Calculated properties

Within TASK, YScInGaN4 (Pm) is found to have a hole mass (harmonic mean over directions) of 1.132 m_e.

Sr3TaVO8 (strontium tantalum vanadium oxide) (R3m) was studied in r²SCAN+D3(BJ)-ATM, where its volume equals 14.8 Å³/atom.

Within r2SCAN, CuAl2AsS2 (I-4m2) is found to have a mean electron effective mass of 0.33 m_e.

MgRhCuIn intermetallic (Pmmm) was studied in HSE06, where its lowest optical phonon at the zone centre (negative if imaginary) equals 57.46 cm⁻¹.

Sn2HfF8 (tin hafnium fluoride) (C2/m) was studied in PET-MAD-S 1.6 (machine-learned potential) (remark: doubtful: it includes the strain energy of another functional's geometry), where its formation energy equals -3.14 eV/atom.

OsRuFe2P8 (C2/m) (-1% uniaxial strain along [001]) was studied in SevenNet-0+D3(BJ) (machine-learned potential), where its energy relative to the unstrained cell equals 0.905 meV/atom and its uniaxial stress, positive in tension equals -2.116 GPa.

Within SevenNet-l3i5 (machine-learned potential), SrSnSb2O8 (C2/m) (remark: without LO-TO splitting) is found to have a highest zone-center phonon frequency of 777 cm-1.

Hg5Cu intermetallic (P4/mmm) was studied in PBEsol, where its formation energy equals 0.08 eV/atom.

Within r2SCAN, NaBZrO4 (I-4) (remark: without LO-TO splitting) is found to have a highest zone-center phonon frequency of 928 cm-1.

Within r2SCAN, CdNiC2O6 (R-3) (-2% biaxial strain in the (0001) plane) (remark: without LO-TO splitting) is found to have a highest zone-center phonon frequency of 1435 cm-1.

NbAu intermetallic (P4/mmm) was studied in HSE06, where its volume equals 17.3 Å³/atom.

MgCd3SSe3 (R3m) (-1% biaxial strain in the (0001) plane) was studied in HSE06, where its volume equals 27.1 Å³/atom.

α-PbO (P4/nmm) (+1.5% strain applied along the [001] axis) was studied in DD-PBE0, where its calculated smallest direct gap equals 3.249 eV. Measurements on unstrained PbO (P4/nmm) find a smallest direct gap of 2.84 eV (300 K, optical absorption).

Zr4PdAu (P4/mmm) was studied in r²SCAN+SOC, where its formation energy equals -0.49 eV/atom.

Cd4Se3O (Cm) was studied in PBEsol, where its volume equals 24.6 Å³/atom.

Within PBEsol+SOC, Co2IrAl3 (P4/mmm) is found to have a calculated band gap of 0.00 eV.

BaMgPt2Si (barium magnesium platinum silicide) (I-4m2) was studied in PET-MAD-S 1.6 (machine-learned potential), where its elastic constant C44 equals 39.49 GPa, its Poisson's ratio (Hill average) equals 0.330, its longitudinal speed of sound in a polycrystal equals 3.693 km/s, its transverse speed of sound in a polycrystal equals 1.859 km/s and its elastic Debye temperature equals 224.8 K.

zinc-blende CdSe (F-43m) (+1.5% uniaxial strain along [110]) was studied in N12, where its volume equals 28.6 Å³/atom. Experimentally, unstrained CdSe (P63mc) has a volume of 28.05 Å³/atom (diffraction).

Within PBEsol, PdAuSb2 (palladium gold antimonide) (P-3m1) is found to have a formation energy of -0.26 eV/atom.

Within HISS, MgYSn2 intermetallic (P4/mmm) (shear strain of +1.5% between the [001] and [110] directions) is found to have a lowest optical phonon at the zone centre (negative if imaginary) of 85.90 cm⁻¹.

Within AM05, δ′-Ti2N (I41/amd) (+2% biaxial strain in the (001) plane, other dimensions held) is found to have a density of states within about 0.2 eV of the Fermi level of 0.456 states/eV per atom.

BaLiCuSi (R3m) (on the lattice of BaPdCuSi) was studied in PBEsol, where its calculated band gap equals 0.00 eV.

Within r2SCAN, Cd3HgBi4As4 (P3m1) is found to have a volume of 26.9 Å³/atom.

Within PBEsol, HfRu2Si2 (hafnium ruthenium silicide) (I4/mmm) is found to have a formation energy of -0.76 eV/atom.

Within r2SCAN, In5As2Sb3 (R3m) (-0.75% (11-20) biaxial strain) is found to have a lattice constant a of 4.496 Å, a lattice constant c of 54.83 Å, a density of 5.617 g/cm³, a mean distance to the nearest neighbour of 2.720 Å, a shortest distance from In to its first shell of neighbours of 2.635 Å and a longest distance from In to its first shell of neighbours of 2.828 Å.

Within MS-PBEl, Zr2MoCu intermetallic (P4/mmm) is found to have a volume of 18.0 Å³/atom.

CaPtAs2O8 (C2/m) was studied in r2SCAN, where its static dielectric constant equals 15.7.

CdCN2 (R-3m) (+1% biaxial (0001) strain at constant perpendicular cell length) was studied in HSE06, where its calculated smallest direct gap equals 3.625 eV.

Within PET-OMat-S (machine-learned potential), RbCsAu4P2 (rubidium cesium gold phosphide) (I-4m2) is found to have a formation energy of -0.47 eV/atom.

Within PET-MAD-S 1.6 (machine-learned potential), LaHfP2 (R-3m) is found to have a bulk modulus of 98 GPa.

Within MACE-MPA-0 (machine-learned potential), Sr2AlNbO6 (strontium aluminum niobium oxide) (I4/m) is found to have a formation energy of -3.11 eV/atom.

Within PBEsol, TiCrRu5Ir intermetallic (Amm2) (at p = 8 GPa) is found to have a lowest optical phonon at the zone centre (negative if imaginary) of 114.5 cm⁻¹.